| crystal | space group | system | theory | remark | result | observed |
|---|---|---|---|---|---|---|
| orthorhombic CsKSnBi(021) | Pbcm | - | r²SCAN+rVV10 | - | specific surface energy 0.33 J/m2 | - |
| rhombohedral TiSn$_{15}$S$_{32}$(11$\bar{2}$0) | R$\bar{3}$m | - | r²SCAN | - | specific surface energy 0.42 J/m2 | - |
| monoclinic ZrSnO$_4$ | P2/c | - | r²SCAN+rVV10 | - | shear modulus 77 GPa; Young's modulus 202 GPa | - |
| triclinic AgIn$_{31}$Te$_{16}$Se$_{32}$ | P1 | treated as non-magnetic | r²SCAN+rVV10 | - | ΔH$_f$ -0.54 eV/atom | - |
| orthorhombic Fe$_2$Co$_3$Si(010) | Cmmm | - | r²SCAN | - | specific surface energy 2.24 J/m2 | - |
| hexagonal HoPdAl | P$\bar{6}$2m | - | r²SCAN | - | ΔH$_f$ -0.92 eV/atom | - |
| hexagonal ditantalum nitride(11$\bar{2}$1) | P$\bar{3}$1m | - | r²SCAN | - | adsorption energy E$_{ads}$ of H at the r2SCAN level -1.30 eV; r2SCAN-calculated adsorption energy E$_{ads}$ for OH -2.225 eV; difference in adsorption energy (H minus OH) at the r2SCAN level 0.92 eV | - |
| Ba5(PO4)3F | P63/m | (0001) surface | band alignment in G0W0 (on r²SCAN's bands) | - | ionisation energy of the most stable surface (G₀W₀) 7.09 eV; electron affinity χ of the lowest-energy surface from G_0W_0 -1.14 eV | - |
| ZnSnBi2 | I-42d | - | r²SCAN | - | shear modulus 19 GPa; Young's modulus 50 GPa | - |
| orthorhombic MgPtIn(201) | Pnma | - | r²SCAN+rVV10 | perhaps lowered by a distortion | specific surface energy 1.22 J/m2 | - |
| monoclinic lanthanum hafnium oxide (La$_2$Hf$_2$O$_7$) | P2$_1$/c | - | r²SCAN | - | ΔH$_f$ -3.68 eV/atom | - |
| tetragonal PdAu$_2$Zn | I4/mmm | - | r²SCAN | - | mean atomic volume 16.0 A^3/atom | - |
| tetragonal Ga$_4$SnSb$_2$Te | I$\bar{4}$2m | Mg$_\text{i}$ | a hydrogen-like model (on r²SCAN+rVV10's band mass) | a hydrogen-like estimate | donor ionization energy 0.00 eV; deepest defect level measured from the nearest band edge 0.01 eV | - |
| orthorhombic Y$_6$Co$_2$In | Immm | - | r²SCAN | - | largest local moment 1.23 μ_B; net magnetization 0.02 T; Fermi-level spin polarization magnitude 0.00 %; energy change from FM to the most stable non-FM ordering 5 meV per magnetic atom | - |
| monoclinic Ta$_2$Ni$_7$(26$\bar{1}$) | C2/m | treated as non-magnetic | r²SCAN | - | WF 4.34 eV | - |
| orthorhombic TaIrSi | Pnma | - | r²SCAN | - | mean atomic volume 14.7 A^3/atom | volume 14.64 Å³/atom (diffraction) |
| MgAl10O16 | Cm | - | HSE06 | with a line 95% as strong at 489 cm⁻¹ | strongest IR peak position in HSE06 527 cm^-1 | - |
| alpha-manganese molybdate(110) | - | against: GaAs | r²SCAN+U+rVV10 | - | ionisation potential from a semi-local functional 5.75 eV; χ (semilocal DFT) 3.21 eV | - |
| monoclinic TaCo$_2$B$_2$ | C2/m | - | r²SCAN | - | mean surface energy of the equilibrium morphology 2.451 J/m2; surface area fraction of the dominant form on the equilibrium crystal shape 24 %; flatness of the Wulff construction 1.08; elongation of the Wulff polyhedron 1.12; sphericity Ψ of the equilibrium particle shape 0.93; formation energy at a particle size of 5 nm -0.101 eV/atom | - |
| cubic Ru$_2$NbAl | Fm$\bar{3}$m | - | r²SCAN | - | shear modulus 135 GPa; Young's modulus 343 GPa | - |
| cubic triniobium tin(100) | - | - | r²SCAN | - | r2SCAN E$_{ads}$(H$_2$O, molecular) -0.85 eV | - |
| orthorhombic BaZn$_2$O$_3$ | Immm | - | a hybrid's calculation of manganese's light (HSE06 ΔSCF on r²SCAN+U's structure, scaled to measurement) | - | emission energy E$_{em}$ of Mn²⁺ 1.629 eV | - |
| monoclinic Sc$_2$Ti$_3$O$_9$ | C2/m | gap: HSE06, wavelength: 589, thickness: 500 | an independent-particle absorption spectrum (r²SCAN+rVV10, shifted to HSE06's gap) | - | computed blueshift of the optical absorption onset from the electronic band gap 0.70 eV; index of refraction n for 589 nm light 2.37; birefringence Δn at 589 nm 0.136 | - |
| orthorhombic potassium yttrium pyrophosphate (KYP$_2$O$_7$) | Cmcm | - | an estimate of Ce³⁺'s light (r²SCAN+U ΔSCF and a learned potential's force constants) | - | Ce(III) luminescence Stokes shift (est.) 0.14 eV; estimated spectral width of each of the two luminescence bands of trivalent cerium at 300 K 158 meV | - |
| tetragonal Sr$_3$CdO | P4/mmm | - | r²SCAN | - | bulk modulus B 38 GPa | - |
| orthorhombic Mg$_3$Pd$_3$Zn$_2$(112) | Immm | - | r²SCAN | - | WF 4.04 eV | - |
| tetragonal ScRuSn(001) | I4/mmm | - | RPBE | on (001), O next to Sc, H to Sc and Sn | dissociative adsorption barrier of gas-phase H$_2$O (RPBE) 0.41 eV; DFT-RPBE H$_2$O dissociation barrier relative to the adsorbed molecule 0.94 eV; RPBE transition-state energy for H$_2$O dissociation 0.41 eV | - |
| orthorhombic NbW$_5$ | Cmmm | slab: large | RPBE | +0.57 eV on another face | DFT (RPBE) adsorption energy for C* 0.91 eV | - |
| rhombohedral InSiS$_3$ | R$\bar{3}$ | - | r²SCAN | - | energy separation to the next conduction band at the CBM 1.12 eV; minimum splitting between the top two valence bands near the VBM 0.49 eV; hole effective mass in the lightest direction 1.09 mₑ; m$_h$* along the heaviest direction 1.17 mₑ; absolute VBM offset between spin channels 0.00 eV; energy separation to the next band at the valence band maximum 0.70 eV | - |
| trigonal molybdenum sulfide selenide (MoSeS) | P$\bar{3}$m1 | - | HSE06 | - | computed E$_g$ (direct) 1.96 eV | - |
| orthorhombic BWO (Bi$_2$WO$_6$) | Aea2 | - | r²SCAN+rVV10 | - | computed E$_g$ (direct) 2.35 eV | - |
| tetragonal Cu$_2$AlBO$_4$ | I$\bar{4}$ | - | r²SCAN | - | computed E$_g$ (direct) 0.65 eV | - |